Lattice constant c, by material and method

SrAuBi (P63mc)
- lab: 8.64 Å (single crystal, 110 K, synchrotron single-crystal X-ray diffraction)
- calculated, DFT-PBEsol: 8.481 Å
- calculated, DFT-r2SCAN: 8.825 Å

BaCoS2 (P4/nmm)
- lab: 8.942 Å (diffraction)
- calculated, DFT-PBEsol: 8.741 Å

ThPtIn (P-62m)
- lab: 4.166 Å (Fe2P type, along c)
- calculated, DFT-r2SCAN: 4.196 Å

Nb5Ga3 (I4/mcm)
- lab: 5.07 Å (W5Si3 type)
- calculated, rev-vdW-DF2: 5.052 Å
- calculated, DFT (LDA): 4.976 Å
- calculated, PBE0: 5.033 Å
- calculated, DFT-HSE06: 5.043 Å
- calculated, r²SCAN+D4: 5.042 Å
- calculated, vdW-DF2: 5.208 Å
- calculated, DFT-PBEsol: 5.015 Å
- calculated, optB88-vdW: 5.077 Å